C22H12N2O2S (P-1): theory against experiment

Volume. Calculations give 9.75 Å³/atom with r2SCAN+rVV10 and 9.917 Å³/atom with rVV10. In the lab it is 10.21 Å³/atom (173 K, diffraction).